r2SCAN meta-GGA predicts that a nanosheet of ordered GeS0.5Se0.5 has a CBM depth below vacuum of 3.2 eV.
HSE06@PBE gives the (100) surface of BiYO2Te [I4mm] (7.8 Å film) a CBM depth below vacuum of 2.3 eV.
r²SCAN+rVV10 predicts that a nanosheet of GeSb2Se2Te2 [R3m] (number of layers: 1) (remark: doubtful) has a CBM depth below vacuum of 4.7 eV.
PBE0@PBE gives rock-salt rubidium bromide(110) [Fm-3m] (14.5 Å thick) a CBM depth below vacuum of 1.1 eV.
PBE+D3(BJ) predicts that a nanosheet of 3R-tungsten(IV) sulfide [R3m] (2 layers thick) (remark: doubtful) has a CBM depth below vacuum of 3.8 eV.
HSE06@PBE predicts that Ga3P2As(110) [Cmc2_1] (7.6 Å thick) has a CBM depth below vacuum of 3.5 eV.
r²SCAN+D3(BJ) gives a nanosheet of cadmium dichloride [R-3m] (3 layers thick) a CBM depth below vacuum of 4.0 eV.
DFT-LDA gives the (010) surface of AlBN2 [Cm] (8.1 Å film) a CBM depth below vacuum of 2.9 eV.
DFT-LDA predicts that the (10-10) surface of wurtzite MgTe [P63mc] (4.0 Å film) has a CBM depth below vacuum of 3.3 eV.
HSE06@PBE gives a nanosheet of ZrSSe [P3m1] (number of layers: 1) a CBM depth below vacuum of 4.7 eV.
DFT (PBE) gives orthorhombic lanthanum orthotantalate(010) (15.0 Å thick) a CBM depth below vacuum of 2.8 eV.
r2SCAN meta-GGA gives magnesium monoxide(001) (8.4 Å thick) a CBM depth below vacuum of 1.2 eV. In the lab, MgO (Fm-3m) shows an electron affinity of 0.85 eV.
HSE06 hybrid DFT gives copper aluminium ditelluride(110) [I-42d] (6.4 Å thick) a CBM depth below vacuum of 4.9 eV.
DFT (PBE) predicts that ordered In0.5Ga0.5As0.5Sb0.5(11-20) [R3m] (6.4 Å thick) has a CBM depth below vacuum of 4.7 eV.
PBE+D3(BJ) gives a (100) slab of silver lithium sulfide AgLiS [Cmcm] (6.8 Å thick) a CBM depth below vacuum of 2.8 eV.
DFT (PBE) gives rock-salt scandium(III) nitride(001) [Fm-3m] (9.0 Å thick) a CBM depth below vacuum of 3.4 eV.
HSE06 hybrid DFT predicts that the (11-20) surface of R8 Si [R-3] (11.7 Å film, hydrogen-capped) has a CBM depth below vacuum of 3.7 eV.
HSE06@PBE gives Ga2Al2PN3(110) [Fmm2] (9.5 Å thick) a CBM depth below vacuum of 3.3 eV.
r2SCAN meta-GGA predicts that Si2CGe(110) [Pmn2_1] (12.7 Å thick) has a CBM depth below vacuum of 4.4 eV.
PBE0@PBE predicts that Li3Cl2I(110) [I4/mmm] (5.5 Å thick) has a CBM depth below vacuum of 1.1 eV.
LDA+U predicts that titanium(IV) oxide(10-11) [P3_121] (7.8 Å thick) has a CBM depth below vacuum of 4.3 eV. In experiments on TiO2 (phase not stated), the electron affinity is 4.1 eV (from conduction band minimum versus vacuum).
HSE06@PBE gives α-quartz silicon(IV) oxide(0001) [P3_221] (9.1 Å thick) a CBM depth below vacuum of 4.1 eV. As measured, SiO2 (amorphous) has an electron affinity of 0.9 eV (298 K).
DFT-LDA gives a nanosheet of SnSb2Te4 [R-3m] (number of layers: 1) a CBM depth below vacuum of 4.4 eV.
PBE+D3 gives aluminium arsenide(110) (6.1 Å thick) a CBM depth below vacuum of 5.1 eV. Experiment gives AlAs (F-43m) an electron affinity of 3.5 eV (300 K).
DFT (PBE) predicts that a (11-20) slab of strontium zinc nitride SrZn2N2 [P-3m1] (7.1 Å thick) has a CBM depth below vacuum of 3.1 eV.
DFT (PBEsol) predicts that the (111) surface of Cu2O [Pn-3m] (12.1 Å film) has a CBM depth below vacuum of 4.3 eV. As measured, Cu2O (cuprite, Pn-3m) has an electron affinity of 3.2 eV.
r2SCAN meta-GGA predicts that Mg2PCl(11-20) [P-6m2] (6.7 Å thick) has a CBM depth below vacuum of 2.9 eV.
DFT (PBE) gives ordered Sn0.5Ge0.25Si0.25O2(010) [Cmm2] (9.6 Å thick) a CBM depth below vacuum of 6.3 eV.
DFT (PBE) predicts that a (0001) slab of CaMg2Bi2 intermetallic [P-3m1] (7.6 Å thick) has a CBM depth below vacuum of 3.4 eV.
vdW-DF2 predicts that a sheet of InGa2AlS6 [Cm] (2 layers) (remark: doubtful) has a CBM depth below vacuum of 5.5 eV.
PBE+U+D3 gives lanthanum copper oxysulfide(11-20) [P-6m2] (4.0 Å thick) a CBM depth below vacuum of 1.2 eV.
r2SCAN meta-GGA predicts that a (11-20) slab of strontium copper phosphide SrCuP [P6_3/mmc] (4.1 Å thick) has a CBM depth below vacuum of 2.3 eV.